Calculations on SnGe3Pb3C3 in #160 with HSE06 yield a calculated electronic band gap of 0.00 eV.
Calculations on the (110) facet of Y-Ir-Zn compound Y5IrZn4 in #123 (4.9 Å film) with r2SCAN+SOC yield a calculated electronic band gap of 0.00 eV.
With HSE06, we obtain for HfTiW2O8 in Cm a calculated electronic band gap of 0.00 eV.
Calculations on the (11-20) facet of Ta-W-Mo compound Ta2W3Mo4 in #164 (6.7 Å film) with HSE06 yield a calculated electronic band gap of 0.00 eV.
With HSE06, we obtain for Cd4Mg2TeSe5 in #1 a calculated electronic band gap of 2.01 eV.
Calculations on the (100) facet of HgTlCl (mercury thallium chloride) in #129 (10.9 Å film) with PBEsol yield a calculated electronic band gap of 0.67 eV.
Calculations on LaLuO3 in P63/mmc with HSE06 yield a calculated electronic band gap of 4.73 eV. Measurements on LaLuO3 (Pnma) find an optical gap of 5.6 eV (at an unstated temperature, on a single crystal).
With HISS, we obtain for the (100) facet of La-Pd compound La3Pd in #62 (7.2 Å film) a calculated electronic band gap of 0.00 eV.
With HSE06, we obtain for SrPb4S5 (strontium lead sulfide) in #71 a calculated electronic band gap of 1.50 eV.
Calculations on the (110) facet of Fe-Co-Pt compound FeCo4Pt5 in #47 (8.6 Å film) with HSE06 yield a calculated electronic band gap of 0.00 eV.
Calculations on Cu3CoMo4Nb4Ti4 in #215 with AM05 yield a calculated electronic band gap of 0.00 eV.
With r²SCAN, we obtain for the (100) facet of Mg-Ir-Cu compound Mg3Ir2Cu in #65 (4.3 Å film) a calculated electronic band gap of 0.00 eV.
With r²SCAN, we obtain for the (100) facet of Hf2TiN (hafnium titanium nitride) in #71 (11.3 Å film) a calculated electronic band gap of 0.00 eV.
With HSE06, we obtain for Ru2PtCuAl2 in Cmmm a calculated electronic band gap of 0.00 eV.
Calculations on the (101) facet of Ir-Rh compound Ir4Rh3 in #139 (8.0 Å film) with PBEsol yield a calculated electronic band gap of 0.00 eV.
Calculations on the WNb2CN2(11-20) surface in #187 (5.9 Å film) with HSE06 yield a calculated electronic band gap of 0.00 eV.
Calculations on a (110) film of GdPtSi (about 7 Å thick, with Pd for the outermost Pt) with r²SCAN yield a calculated electronic band gap of 0.00 eV.
With LDA, we obtain for the (001) facet of YNi4As2 (yttrium nickel arsenide) in #136 (7.5 Å film) a calculated electronic band gap of 0.00 eV.
With HSE06@PBE, we obtain for the (100) surface of TeSe5 in C2 (15.8 Å film) a calculated electronic band gap of 0.89 eV.
With r²SCAN, we obtain for PbCaZnS3 (lead calcium zinc sulfide) in #63 a calculated electronic band gap of 2.46 eV.
Calculations on the (010) facet of Sc-Pt-Ga-Al compound ScPtGaAl in #36 (9.7 Å film) with r²SCAN yield a calculated electronic band gap of 0.00 eV.
With PBEsol, we obtain for the Sc-Rh-Pt-Zn compound ScRhPtZn in #216 a calculated electronic band gap of 0.00 eV.
Calculations on the (110) surface of LaY3In2 in Pmc21 (14.0 Å film) with HSE06 yield a calculated electronic band gap of 0.00 eV.
Calculations on ilmenite SnZnO3 with HISS yield a calculated electronic band gap of 4.49 eV. Measurements on it find a band gap of 3.7 eV (powder, optical absorption).
With SG4, we obtain for the CdCu2GeS4(100) surface in #121 (13.6 Å film) a calculated electronic band gap of 0.71 eV. In the lab, bulk CdCu2GeS4 (orthorhombic, Pmn21) shows a band gap of 2.05 eV.
Calculations on the (010) surface of Hf3Rh2CuGaAl2 in Amm2 (18.5 Å film) with HISS yield a calculated electronic band gap of 0.00 eV.
Calculations on the (001) facet of NiBiSe (nickel bismuth selenide) in #198 (9.2 Å film) with r2SCAN+rVV10 yield a calculated electronic band gap of 0.00 eV.
With HSE06, we obtain for the SrHOCl(11-20) surface in #186 (10.3 Å film) a calculated electronic band gap of 5.76 eV.
Calculations on a (001)-cut slab of La2SnO (lanthanum tin oxide) (about 9 Å thick (on the ordered crystal's own axes), with Lu for the outermost La) with HISS yield a calculated electronic band gap of 0.00 eV.
With HSE06, we obtain for the (11-20) facet of Ba-Sr-Ca compound Ba2SrCa in #160 (4.2 Å film) a calculated electronic band gap of 0.00 eV.
With HSE03+SOC, we obtain for the (010) surface of RbSr2TaO5 in Immm (12.5 Å film) a calculated electronic band gap of 2.86 eV.
With HSE06, we obtain for the (001) surface of SrPdP in P213 (9.5 Å film) a calculated electronic band gap of 0.00 eV.